Simulation summary

## cubic CaZrF6
PBE0 results
calculated band gap: 10.12 eV

## NASICON Na4Zr2Si3O12
G0W0 with the Bethe-Salpeter equation (from r²SCAN) results
calculated optical gap by G0W0 and the Bethe-Salpeter equation: 6.33 eV
energy of the lowest direct exciton by G0W0 and the Bethe-Salpeter equation: 6.33 eV
calculated binding energy of the exciton that the optical gap counts: 0.96 eV

## PbMnO3 (P4mm)
r²SCAN+U results
density: 8.51 g/cm³
energy above competing phases: 139 meV/atom
states at Fermi level: 0.10 per eV per atom

## iron cobalt hydride FeCo3H (I4mm)
r²SCAN results
density: 8.44 g/cm³
energy above competing phases: 136 meV/atom
cohesive energy: 4.19 eV/atom
states at Fermi level: 0.67 per eV per atom

## sodium nickel fluoride NaNiF3 (R3c), transition: Néel
r²SCAN+U fit to orders results
mean-field Néel temperature by the fit to orders: 176 K
Curie-Weiss temperature by the fit to orders: -181 K
magnon bandwidth by the fit to orders: 45 meV
magnon speed by the fit to orders: 15.5 km/s
experiment: NaNiF3 (orthorhombic, Pnma): Curie-Weiss temperature = -280 K

## BaCe3O4Cl4 (P4mm)
GGA-PBE results
net magnetic moment: 0.00 μB per atom

## hexagonal Y2O2S (P-3m1)
an optimally tuned hybrid with spin-orbit coupling results
calculated band gap: 4.93 eV
experiment: band gap = 4.6 eV

## gadolinium iridium silicide GdIrSi3 (I4mm)
r²SCAN results
largest atomic moment: 7.04 μB
magnetisation: 0.00 T
size of the spin polarisation at Fermi level: 0.0 %
lead of parallel spins over the best other order: -7 meV per magnetic atom

## RbPb2Br5 (I4/mcm)
GGA-PBE results
density: 5.30 g/cm³
energy above competing phases: 10 meV/atom
cohesive energy: 2.85 eV/atom

## HgSeS2 (C2)
r²SCAN+rVV10 results
formation energy: -0.07 eV per atom

## potassium manganese vanadium oxide KMnVO4 (Cmcm)
r²SCAN+U results
calculated least direct gap: 2.94 eV

## sodium titanium tantalum oxide Na4Ti2Ta2O11 (R-3m)
r²SCAN+U results
density: 4.88 g/cm³
energy above competing phases: 92 meV/atom

## CuPS4 (C2/c)
r²SCAN+rVV10 results
density: 2.56 g/cm³
energy above competing phases: 51 meV/atom
cohesive energy: 3.53 eV/atom

## cesium iron molybdenum oxide Cs12Fe2Mo4O21 (P1)
r²SCAN+U results
net magnetic moment: 0.00 μB per atom

## YBiO2Br2 (P4mm)
HSE results
calculated band gap: 3.45 eV

## OsO2F (C2/c)
r²SCAN+rVV10 results
net magnetic moment: 0.00 μB per atom

## CsVF3 (P63/mmc)
r²SCAN+U results
largest atomic moment: 2.26 μB
magnetisation: 0.00 T
lead of parallel spins over the best other order: -53 meV per magnetic atom

## barium cerium sulfide Ba3CeS7 (Imm2)
r²SCAN+rVV10 results
formation energy: -1.97 eV per atom

## vanadium oxide V2O3 (I4_1/amd)
GGA-PBE results
density: 1.23 g/cm³
cohesive energy: 5.81 eV/atom
experiment: V2O3 (R-3c): cohesive energy = 6.21 eV per atom (heats of formation); V2O3 (karelianite, R-3c): density = 5.0216 g/cm³ (X-ray density)

## YGeTe3 (R-3)
r²SCAN+rVV10 results
calculated band gap: 1.01 eV

## TeO2 (Fdd2)
derived from diffusion Monte Carlo on cohesion (with LDA's fixed nodes, against r²SCAN+rVV10) results
lowering of the cohesive energy by diffusion Monte Carlo: 0.36 eV per atom

## PaO2Cl (Cmcm)
r²SCAN+rVV10 results
formation energy: -3.41 eV per atom

## Mn3Fe5Co8 (P4/mmm)
r²SCAN results
volume: 11.5 Å³ per atom

## YAu2Si2 (I4/mmm), (112) surface
r²SCAN results
surface energy: 1.05 J/m²